[MS2] Ta3Sb in Pm-3n: density of states within about 0.2 eV of the Fermi level = 0.358 states/eV per atom
[DFT-PBE] S7 Se1 V4 in R3m, No. 160, lattice fixed to that of Hf4S7Se: density of states within about 0.4 eV of the Fermi level = 0.679 states/eV per atom, spin polarisation near the Fermi level = 75.24 %, largest spin moment on one atom = 1.198 μB
[DFT-HSE06] ZrTiO4 in I-4m2, +4.5% biaxial strain in the (001) plane: theoretical smallest direct gap = 3.705 eV; vs lab value: unstrained ZrTiO4 (alloy, Pbcn): band gap 3.65 eV (diffuse reflectance at room temperature)
[PET-OMat-S (machine-learned potential)] Ni2Zn2SbAs in P4mm: bulk modulus = 108 GPa
[r2SCAN+D3(BJ)] Mo3 S8 Ti1 in P-6m2, No. 187: theoretical band gap = 0.00 eV
[MACE-MPA-0 (machine-learned potential)] As1 In4 P2 Sb1 in R3m, No. 160: bulk modulus = 53 GPa
[DFT-PBEsol] Pt2Si3 in P63/mmc: density = 9.972 g/cm³, mean distance to the nearest neighbour = 2.456 Å, lattice constant a = 3.903 Å, lattice constant c = 11.97 Å, mean distance from the Si site to its first shell of neighbours = 2.711 Å; vs lab value: Pt2Si3 (P63/mmc): a = 3.841, c = 11.924 Å (film, X-ray diffraction)
[DFT-PBE] Ga1 P1 in R-3m, No. 166: shear modulus (Hill average) = 50.01 GPa, Young's modulus (Hill average) = 121.0 GPa, energy relative to the zinc blende structure = 129.3 meV/atom, Poisson's ratio (Hill average) = 0.210, Vickers hardness (empirical estimate) = 7.552 GPa; vs lab value: Ga1 P1 (F-43m): shear modulus 56 GPa (polycrystal, 298 K), Young's modulus 142 GPa, Poisson's ratio 0.31 (single crystal); Ga1 P1 (zinc-blende, F-43m): Knoop hardness 950 kgf/mm², or 9.32 GPa
[DFT-PBEsol] S3 Sb4 Se3, two-dimensional structure, strained -1% along both in-plane axes (remark: doubtful): electron affinity = 4.43 eV
[HSE06@PBE] Ba2YNbO6 in Fm-3m, -1.5% biaxial strain in the (110) plane: theoretical smallest direct gap = 4.786 eV; vs lab value: unstrained Ba2YNbO6 (Fm-3m): band gap 3.8 eV (powder, diffuse reflectance)
[DFT (LDA)] Cl1 N1 Zn2 in P3m1, No. 156, (0001) plane strained biaxially by +2%, remaining dimensions unchanged: theoretical band gap = 0.00 eV; vs lab value: unstrained Cl1 N1 Zn2 (Pna21): band gap 3.21 eV
[SevenNet-l3i5 (machine-learned potential)] K1 P2 Sb1 in Fd-3m, No. 227: bulk modulus = 117 GPa
[PET-MAD-S 1.6 (machine-learned potential)] Ag2 Ga1 Li1 in Fm-3m, No. 225, lattice fixed to that of LiAg2Al: lowest optical phonon at the zone centre (negative if imaginary) = 101.0 cm⁻¹
[DFT-PBEsol] Cd1 S4 Zn3 in Amm2, No. 38: formation energy = -0.70 eV/atom
[DFT-PBEsol] Cd2 S1 Se1 in R3m, No. 160, (0001) plane strained biaxially by +3%, remaining dimensions unchanged: energy relative to the unstrained cell = 17.07 meV/atom, mean in-plane stress, positive in tension = 3.435 GPa
[PBE+U] Co2 Cr3 Li1 O8 in R3m, No. 160: lattice constant a = 5.921 Å, lattice constant c = 14.21 Å
[DFT-PBE] MnCoNi6 in C2/m: shortest distance from Co to its first shell of neighbours = 2.485 Å, longest distance from Co to its first shell of neighbours = 2.505 Å
[MACE-MPA-0 (machine-learned potential)] Ir1 Pt1 Si4 Ti2 in Pm, No. 6, shear strain of +1.5% between the [010] and [100] directions: energy relative to the unstrained cell = 0.374 meV/atom, shear stress = 0.570 GPa
[DFT-PBEsol] Ta1 W3 in Fm-3m, No. 225: lattice constant a = 6.360 Å, density = 18.91 g/cm³, mean distance to the nearest neighbour = 2.754 Å
[DFT-PBE] Cr1 Mn1 Si2 in P21, No. 4: volume = 11.9 Å³/atom
[DFT-PBE] I2 K1 Tl1 in P4/mmm, No. 123: elastic constant C33 = 31.03 GPa, elastic constant C44 = 3.39 GPa, Poisson's ratio (Hill average) = 0.316, longitudinal speed of sound in a polycrystal = 2.085 km/s, transverse speed of sound in a polycrystal = 1.081 km/s, elastic Debye temperature = 105.2 K
[MS2] KLaRu2O6 in P4/mmm (remark: doubtful: it includes the strain energy of another functional's geometry): formation energy = -1.78 eV/atom
[DFT-PBEsol] Co2 Mo1 W1 in Cmmm, No. 65: density = 13.13 g/cm³, mean distance to the nearest neighbour = 2.604 Å, lattice constant a = 5.239 Å, lattice constant b = 7.310 Å, lattice constant c = 2.627 Å, mean distance from the W site to its 12 nearest neighbours = 2.610 Å
[LAK] Hg2 Se1 Te1 in R3m, No. 160: volume = 34.7 Å³/atom
[DFT-PBE] As1 In3 P1 Sb1 in Cm, No. 8: volume = 30.6 Å³/atom
[DFT-PBE] Cu1 Ga1 S2 in P63/mmc, No. 194: formation energy = -0.39 eV/atom
[DFT-HSE06] Al3 N6 Sc2 Y1 in C2/m, No. 12: theoretical smallest direct gap = 1.831 eV
[DFT-PBE] L12 PdCu3 in Pm-3m, No. 221, P4/mmm configuration 2 prior to optimization: density = 9.564 g/cm³, mean distance to the nearest neighbour = 2.632 Å, lattice constant a = 3.722 Å, shortest distance from Pd to another atom = 2.632 Å; vs lab value: a = 3.722 Å (L1_2)
[GLLB-SC] wurtzite LiI, -0.75% isotropic strain within the (0001) plane: mean electron effective mass = 0.36 m_e
[vdW-DF-C09] Cl1 Ga1 In1 Sb1 in P3m1, No. 156, 2 GPa: volume = 23.8 Å³/atom
[DFT-PBE] N1 Sc1 in P63mc, No. 186, lattice fixed to that of InN: elastic constant C33 = 121.3 GPa, elastic constant C44 = 56.80 GPa, Poisson's ratio (Hill average) = 0.264, longitudinal speed of sound in a polycrystal = 7.239 km/s, transverse speed of sound in a polycrystal = 4.102 km/s, elastic Debye temperature = 537.9 K; vs lab value: unstrained N1 Sc1 (Fm-3m): Debye temperature 721 K
[DFT-HSE06] GeHf3O8 in C2, +3.38% shear strain between [001] and [010]: theoretical smallest direct gap = 6.000 eV